First-principles data

## LiNdO$_{2}$ (Cmcm, orthorhombic)
DFT (r2SCAN) results
formation energy: -2.9 eV/atom

## Na$_{2}$Ni$_{3}$O$_{6}$ (C2/m, monoclinic)
DFT (r2SCAN) results
largest atomic moment: 1.60 μB
magnetisation: 0.00 T
lead of parallel spins over the best other order: -7 meV per magnetic atom

## iron dioxide (FeO$_{2}$) (I4$_{1}$/amd, tetragonal)
r²SCAN+U results
volume: 12 Å³/atom
experiment: FeO2 (P1): volume 14.21 Å³/atom (diffraction)

## BeF$_{6}$Hf (Fm$\bar{3}$m, cubic)
PBE0 results
magnetic moment: 0.0 μB/atom

## CrMnN$_{4}$Sr$_{3}$ (C2, monoclinic)
r²SCAN+rVV10 results
magnetic moment: 0.0 μB/atom

## Li3TaS4 (Pmn21)
DD-r²SCANH with spin-orbit coupling results
excess of the least direct gap over the band gap by DD-r2SCANH: 0.05 eV

## Al$_{2}$CaTe$_{4}$ (I$\bar{4}$, tetragonal)
HSEsol results
formation energy: -0.9 eV/atom

## Mn$_{2}$O$_{4}$V (Cm, monoclinic)
DFT (r2SCAN) results
magnetic moment: 0.0 μB/atom